DFT results

* orthorhombic tridymite (silica) [C2221], (110) surface, d_slab = 8.7 Å: DFT (PBE) calculated Eg (direct) 5.291 eV [experiment: bulk SiO2 (P42/mnm): optical gap 8.75 eV (single crystal, 290 K, optical absorption threshold)]